CdAu2Al (space group P4/mmm)
functional: PBEsol
volume: 17.0 Å³ per atom

NaAlSi (space group P63/mmc)
functional: r2SCAN
volume: 23.3 Å³ per atom
expt.: NaAlSi (P4/nmm): volume 21.03 Å³/atom (diffraction)